[r2SCAN with the coupling to phonons] Li₂RuSi₃ (P6₃/mmc, #194), spin-orbit: if heavy: electronic heat capacity coefficient calculated with r2SCAN, after any correction for spin-orbit interaction = 19.77 mJ/(mol K²)
[r2SCAN] BaGeSi (P3m1): bulk modulus = 33 GPa
[r2SCAN] CrMoN4 (Pmmn), temperature: 300: κL,c(300 K) from DFT (r2SCAN) + phonon BTE = 82.94 W/mK, lattice thermal conductivity enhancement on isotopic purification at 300 K (r2SCAN) = 19.7 %
[r2SCAN+U] Pt2TiO6 (C2/m), (201) surface: E_surf = 1.02 J/m2
[r2SCAN, for the best-conducting or the mean polarisation] SrNiH₃ (P6₃/mmc, #194) (remark: above a zero of ε1 at 0.19 eV that is too damped to count): lowest plasmon resonance energy (max-conductivity or avg. polarization) = 1.49 eV
[r2SCAN+rVV10] SnBi₂Sb₂ (P3m1, #156): density = 8.26 g/cm3, decomposition energy ΔEd (compound minus competing phases) = 30 meV per atom, crystal binding energy relative to isolated atoms = 2.81 eV/atom, density of states at the Fermi energy = 0.30 per eV per atom
[r2SCAN] AgO (P42/mmc): formation energy per atom = -0.15 eV/atom; vs measured: AgO (P21/c): formation enthalpy = -12 kJ/mol, or -0.063 eV per atom (at 298 K)
[Boltzmann equation in r2SCAN] ZnWN₂ (P6₃mc, #186), temperature: 300: average lattice thermal conductivity at 300 K from the Boltzmann transport equation with r2SCAN = 21.23 W/mK, lowest directional κL at 300 K (r2SCAN) = 11.76 W/mK, ratio of the largest to the smallest principal lattice thermal conductivity at 300 K calculated with r2SCAN = 2.2, mean fractional phonon linewidth ⟨Γ/ω⟩ at T = 300 K from r²SCAN = 1.5 %, off-diagonal share of the lattice thermal conductivity at 300 K from r2SCAN Boltzmann transport = 0.52 %